Crystal; Symmetry; System; measured; Functional; Remark; Result
PrInO3; Pnma; -; -; a thermal average over PBEsol's bands (fitted to HSE06's); -; electron conductivity mass m*c from the HSE06 band structure 0.400 m_e
Li₃YIn₄; R3̄m, rhombohedral; -; -; r²SCAN, intrinsic part, bands filled at 300 K; -; "r2SCAN spin Hall conductivity with spin polarization parallel to the spin current 72 ħ/e S/cm; spin Hall conductivity (r2SCAN) 156 ħ/e S/cm"
Mg₂GeO₄; Imma, orthorhombic; temperature: 300; -; Boltzmann equation in the hybrid HSE06; -; "average lattice thermal conductivity at 300 K from the Boltzmann transport equation (HSE06) 18.74 W m⁻¹ K⁻¹; min. principal κL (300 K, BTE, HSE06) 17.38 W m⁻¹ K⁻¹; max-to-min anisotropy ratio of the phonon thermal conductivity at 300 K from HSE06 BTE calculations 1.21; average phonon linewidth as a percentage of frequency at 300 K from a BTE calculation at the HSE06 level 1.07 %; coherence (tunnelling) conductivity normalised to total κL at 300 K (HSE06 + BTE) 4.27 %"
ferropseudobrookite (FeTi₂O₅); -; -; -; r²SCAN+U; -; "MFP above which phonons contribute half of κL at 300 K from the Boltzmann transport equation with r²SCAN+U 53.2 nm; r2SCAN+U BTE 4ph share of heat-carrying phonon scattering at T = 300 K 8.0 %; normalised phonon thermal conductivity κph/κph,bulk at grain size d = 50 nm and T = 300 K (r2SCAN+U) 54.5 %"
HfTe4Cl6; P-1; (011) surface; -; r²SCAN+rVV10; -; surface formation energy 0.2 J/m²
Pd3Te; I-4; -; -; r²SCAN; -; magnetic moment per atom 0.0 μ_B/atom
(213̄)-oriented Ta₃Ni₇ surface; P1̄, triclinic; non-spin-polarized; -; r²SCAN+rVV10; -; WF 4.9 eV
Ni2MnTe3; P21/m; -; -; r²SCAN+rVV10, for the best-conducting or the mean polarisation; above a zero of ε1 at 1.97 eV that is too damped to count; lowest plasmon energy (best-conducting or mean polarization) 17.18 eV
TlVO₃; Pbcm, orthorhombic; -; density = 6.09 g/cm³ (290 K); r²SCAN; -; "calculated density 6.05 g/cm3; energy above the convex hull of competing phases 2 meV per atom; atomization energy per atom 5.16 eV atom⁻¹"
monoclinic ZnWO₄; -; temperature: 300; thermal conductivity = 4.54 W/(m K) (along c, 300 K, steady-state longitudinal heat flow); HSE; -; "phonon thermal conductivity in the direction of highest conductivity at 300 K from HSE06 Boltzmann transport calculations 5.46 W m⁻¹ K⁻¹; mean lattice contribution to the thermal conductivity at 300 K with all elements monoisotopic (Boltzmann equation, HSE06) 3.65 W m⁻¹ K⁻¹; fraction of the scattering of heat-carrying phonons arising from four-phonon (4ph) processes in an HSE06 Boltzmann transport calculation at 300 K 11.1 %; phonon mean free path at 50% cumulative lattice thermal conductivity at 300 K (BTE, HSE06) 7.9 nm; a-axis lattice thermal conductivity at 300 K (BTE, HSE06) 3.54 W m⁻¹ K⁻¹; κ_lat along the b axis at 300 K from the phonon Boltzmann equation in HSE06 1.99 W m⁻¹ K⁻¹"
CuPt-ordered GaAlAs₂; -; -; Al0.5Ga0.5As (alloy, F-43m): thermal conductivity = 11 W/(m K) (alloy); Boltzmann equation in r²SCAN; -; "ratio of coherence conductivity κc to total lattice thermal conductivity κL at 300 K (BTE with the r2SCAN functional) 0.15 %; ratio of maximum to minimum directional lattice thermal conductivity at 300 K from the Boltzmann transport equation with the r2SCAN functional 1.18; smallest eigenvalue of the κL tensor at 300 K (r2SCAN-BTE) 39.22 W m⁻¹ K⁻¹; average relative linewidth ⟨Γ/ω⟩ at 300 K from the r2SCAN phonon Boltzmann equation 0.31 %; direction-averaged lattice contribution to the thermal conductivity at 300 K from Boltzmann transport theory at the r2SCAN level 43.91 W m⁻¹ K⁻¹"
InGeSe3; R-3; -; -; r²SCAN+rVV10; -; atomic volume 26 Å3/atom
Sc₂RuIn; Fm3̄m, cubic; -; -; r²SCAN; -; magnetic moment per atom 0.0 μ_B/atom
Co(SCN)₂; C2/m, monoclinic; -; formation enthalpy = 24.2 kcal/mol (298 K, thiocyanate); r²SCAN; -; formation energy per atom 0.1 eV atom⁻¹
TaMo; Cmmm, orthorhombic; -; -; r²SCAN; -; "calculated density 13.78 g/cm3; energy above the convex hull of competing phases 93 meV per atom; atomization energy per atom 6.86 eV atom⁻¹; DOS at the Fermi level 0.71 per eV per atom"
TbCuSb₂; P4/nmm, tetragonal; -; -; r²SCAN; -; formation energy per atom -0.7 eV atom⁻¹
Ti₄N₅; I4/m, tetragonal; -; -; r²SCAN with the coupling to phonons; -; γ (r2SCAN) 9.32 mJ/(mol K²)
Pm4HgS2; Cmcm; (023) surface; -; r²SCAN+rVV10; -; WF 3.0 eV
Ba₃Nb₂O₇; I4/mmm, tetragonal; -; -; r²SCAN; -; magnetic moment per atom 0.0 μ_B/atom
Mg₅SeS₄; R3̄m, rhombohedral; temperature: 900, bands: hse06, carriers: electrons, doping: 19; -; perturbation theory (r²SCAN); -; ε∞ used in AMSET 5.1
TiTaTc2; Fm-3m; -; -; the bands' velocities (r²SCAN, with PBEsol's spin-orbit correction); -; unscreened plasma frequency (r2SCAN, spin-orbit corrected where applicable) 6.25 eV
(111)-oriented Cu(NH₃)Cl surface; I2₁3, cubic; -; -; r²SCAN+rVV10; -; surface formation energy 0.2 J/m²
LiMnCl₃; R3̄, rhombohedral; -; -; r²SCAN+U+rVV10; -; "calculated density 2.76 g/cm3; energy above the convex hull of competing phases 9 meV per atom"
anti-ThCr2Si2-type La₂BiO₂; -; -; -; Meep, on r²SCAN+rVV10; -; "wire-grid extinction ratio (ER) at λ = 193 nm 24.8 dB; transmittance of the wire-grid polariser at a wavelength of 193 nm 28 %"
V₃W₅; P4/mmm, tetragonal; -; -; linear response in r²SCAN; -; e-ph coupling parameter λ from the r²SCAN meta-GGA 0.22
Ba₂Ag₃InSn₄; C2, monoclinic; -; -; r²SCAN; -; "calculated density 7.05 g/cm3; energy above the convex hull of competing phases 2 meV per atom; atomization energy per atom 3.24 eV atom⁻¹; DOS at the Fermi level 0.31 per eV per atom"
Sb2Te2S; R-3m; -; -; an independent-particle absorption spectrum (r²SCAN+rVV10, shifted to G0W0's gap); -; "Δn(ω→0) in the IPA 0.599; spread in the absorption edge across light polarizations 0.15 eV; zero-frequency IPA refractive index n(0) 4.98; electronic contribution to the relative permittivity at the independent-particle level 24.81; theoretical maximum solar cell efficiency for a film 100 nm thick 9.5 %; theoretical blueshift of the optical absorption onset from the electronic band gap 0.37 eV"
tetragonal Zr₂Cu; -; -; -; anisotropic Eliashberg theory in r²SCAN; -; r2SCAN superconducting critical temperature from the anisotropic Eliashberg equations with any spin–orbit coupling (SOC) correction applied 0.9 K
ZnSe₂; P4̄2₁m, tetragonal; -; -; DD-r²SCANH with spin-orbit coupling; -; theoretical band gap 2.4 eV
Al2GeSe; I-42d; -; -; r²SCAN+rVV10; -; formation energy per atom -0.4 eV atom⁻¹
Ca2Sn3O8; C2/m; temperature: 300, mass of: Sn, mass: 47.9; -; Boltzmann equation in PET-MAD, on a structure that the potential relaxed and DFT didn't, with Sn's mass set to 47.9; -; "mean phonon thermal conductivity at 300 K from ML-potential Boltzmann transport with mass substitution on one element 11.04 W m⁻¹ K⁻¹; largest eigenvalue of the κl tensor at 300 K (Peierls–Boltzmann equation, machine-learned force field, mass of one species rescaled) 12.85 W m⁻¹ K⁻¹; lattice thermal conductivity along the least conductive direction at 300 K (BTE, machine-learned potential, atomic mass of one element changed) 7.43 W m⁻¹ K⁻¹; ratio of κph along the most conductive direction to that along the least conductive at 300 K with one element assigned a different mass (Boltzmann transport, ML force field) 1.73; average κL at 300 K without isotope scattering (MLIP, BTE, one element's mass altered) 11.16 W m⁻¹ K⁻¹; mean relative phonon linewidth at 300 K (BTE, machine-learning potential, one element's mass changed) 1.20 %"
GeSi3O8; P3221; -; -; r²SCAN, of the electrons alone, at long wavelengths; -; "birefringence magnitude 0.012; n 1.582"